DFT results

monoclinic ZrMoSe₂Te₂ (space group Pm, no. 6); DFT (LDA); electronic density of states near the Fermi level (within about 0.2 eV): 0.570 states/eV per atom
InGaS2 (space group P-6m2), neutral Ga vacancy, 32-atom cell; PBE+D3(BJ); mean outward relaxation of the nearest neighbours around the defect: -0.032 Å; largest displacement magnitude among host-lattice atoms: 0.534 Å
tetragonal Ge₂SiC (space group P4̄m2, no. 115), antimony-on-germanium substitution (Sb_Ge), substituted fraction x = 1/16; SevenNet-0 (machine-learned potential) (remark: doubtful: it relaxed to a cell whose proportions differ from the given one's by over 8%); ΔE_sub: 0.76 eV
Fe, (110) film, about 14 Å thick; DFT-PBEsol; unit-cell parameter a: 2.800 Å; length of lattice vector b: 3.959 Å; mean nearest-neighbour (NN) spacing: 2.420 Å; out-of-plane distance between the outermost atoms: 11.87 Å
(110) cubic calcium hydride fluoride surface (space group F4̄3m, no. 216), 9.5 Å thick film; DFT-PBEsol; surface energy: 0.61 J/m^2
eta-carbide-type Zr₄Pd₂O, carbon-on-oxygen substitution (C_O), substituted fraction x = 1/4; RPBE; electronic density of states near the Fermi level (within about 0.4 eV): 0.929 states/eV per atom
NaSn5 (space group P-421m); DFT-r2SCAN (remark: doubtful: the k-mesh, or the interpolation on it, may be too coarse); unit-cell parameter a: 6.337 Å; lattice constant c: 8.977 Å [expt.: a = 6.285, c = 8.794 Å]
orthorhombic Hf₂PbSi (hafnium lead silicide) (space group Pmn2₁, no. 31), (100) face, 4.0 Å thick film; DFT-PBEsol; E_vac − EF: 4.34 eV
(112̄0) trigonal silver gallium oxide surface (space group P3m1, no. 156), 6.2 Å thick film; DFT-PBE; VBM depth below vacuum: 6.00 eV
orthorhombic CoNiPtSi₆ (cobalt nickel platinum silicide) (space group Imm2, no. 44); DFT-PBEsol; mean interatomic distance between platinum and its 8 nearest neighbouring atoms: 2.469 Å
rhombohedral cobalt aluminide (space group R3̄m, no. 166); DFT-PBE; electronic density of states near the Fermi level (within about 0.4 eV): 0.892 states/eV per atom; spin polarization near the Fermi level: -28.65 %; maximum atom-resolved spin moment: 0.664 Bohr magnetons
trigonal InGaSe₂ (indium gallium selenide) (space group P3̄m1, no. 164); DFT (LDA); elastic constant C13: 11.75 GPa; elastic constant C33: 34.93 GPa; elastic constant C44: 7.90 GPa; Hill-averaged Poisson ratio: 0.272
hexagonal ZrMoN₂ (zirconium molybdenum nitride) (space group P6̄m2, no. 187), neutral nitrogen vacancy (V_N), 36-atom simulation cell; DFT (LDA); electronic density of states near the Fermi level (within about 0.4 eV): 0.319 states/eV per atom
ReTcO6 (space group P4/mmm), neutral Re-on-Tc antisite, 32-atom cell; DFT-PBE; electronic density of states near the Fermi level (within about 0.4 eV): 0.257 states/eV per atom
Ti2N2O (space group Cc), (010) surface, 7.7 Å film; DFT-PBEsol; electron affinity χ: 4.61 eV
half-Heusler lanthanum platinum bismuthide, neutral hydrogen interstitial (Hᵢ), 24-atom simulation cell; DFT-PBEsol; theoretical energy gap between occupied and unoccupied states: 0.000 eV
(101̄0) trigonal La-Sc-In compound La₃ScIn₂ surface (space group P3̄m1, no. 164), 19.2 Å thick film; DFT-PBE; electronic density of states near the Fermi level (within about 0.2 eV): 1.215 states/eV per atom
3R-molybdenum disulfide (space group R3m, no. 160), 2D sheet, 2-layer; PBE+D3(BJ); theoretical Eg (direct): 1.704 eV
GeSb₂Se₄, 2D sheet; vdW-DF-cx (remark: doubtful); VBM depth below vacuum: 5.76 eV
orthorhombic PtPdSi₂ (platinum palladium silicide) (space group Pmc2₁, no. 26), (010) face, 18.2 Å thick film; DFT-PBEsol; electronic density of states near the Fermi level (within about 0.2 eV): 0.416 states/eV per atom
SiO2 (space group Pna21), (010) surface, 14.1 Å film; DFT-PBEsol; electron affinity χ: 4.21 eV [expt.: SiO2 (phase not stated): electron affinity 0.9 eV]
(001) monoclinic Ti-Cu-Al compound Ti₃CuAl₂ surface (space group P2/m, no. 10), 13.6 Å thick film; DFT-PBE; E_vac − EF: 4.41 eV
(001) C11b niobium disilicide surface, 8.2 Å thick film; DFT (LDA); E_vac − EF: 4.32 eV [expt.: NbSi2 (P6222): work function 4.18 eV (298 K)]
4H-silver, substitutional cadmium (Cd_Ag) (site 2 of 2), substituted fraction x = 1/36; DFT-PBEsol (remark: doubtful); electronic density of states near the Fermi level (within about 0.4 eV): 0.252 states/eV per atom